TaSn$_3$Te$_8$ [P$\bar{3}$m1] by r2SCAN+D3(BJ) -> average volume per atom 31 Å³/atom
Ta$_2$V$_3$W [R$\bar{3}$m], biaxially strained by +2% in the (11$\bar{2}$0) plane by PBEsol -> average volume per atom 16 Å³/atom
NbCo4Pt [F-43m] by TM -> average volume per atom 12 Å³/atom
Ag$_4$Al [R$\bar{3}$m] by BEEF-vdW -> average volume per atom 18 Å³/atom
Pt$_4$Ni [I4/mmm] by LDA -> average volume per atom 14 Å³/atom
Li$_2$Al$_2$SeS$_3$ [P1], P1 site ordering, fraction of unlike pairs = 58% by PBEsol (remark: doubtful: it relaxed to a cell whose proportions differ from the given one's by over 8%) -> average volume per atom 20 Å³/atom
V$_{11}$Ni [Immm] by PBEsol -> average volume per atom 13 Å³/atom
MoRh6Ga [P4/mmm], +1.2% uniaxial strain along [100] by r²SCAN -> average volume per atom 14 Å³/atom
Sc$_3$Ga$_3$WO$_{12}$ [R3] by PBEsol -> average volume per atom 11 Å³/atom
LaPtAlGe [Cmcm], -2% uniaxial strain parallel to [010] by r²SCAN -> average volume per atom 21 Å³/atom
1T-TiS2 [P-3m1] by r2SCAN+rVV10 -> average volume per atom 19 Å³/atom; vs experiment: volume 18.96 Å³/atom (diffraction)
UNi$_4$Zn [F$\bar{4}$3m], biaxially strained by +2.4% in the (001) plane by PBEsol -> average volume per atom 13 Å³/atom
AuSn [P2$_1$/m] by SevenNet-l3i5 (machine-learned potential) (remark: doubtful: it relaxed to a cell whose proportions differ from the given one's by over 8%) -> average volume per atom 23 Å³/atom; vs experiment: AuSn (P63/mmc): volume 22.35 Å³/atom (diffraction)
LaPtGeSi [Cmcm] by PET-OMat-S (machine-learned potential) -> average volume per atom 21 Å³/atom
Ba$_2$CaF$_6$ [I4/mmm] by PET-MAD-S 1.6 (machine-learned potential) -> average volume per atom 17 Å³/atom
CdTiWO$_6$ [P$\bar{3}$1c] by r²SCAN -> average volume per atom 12 Å³/atom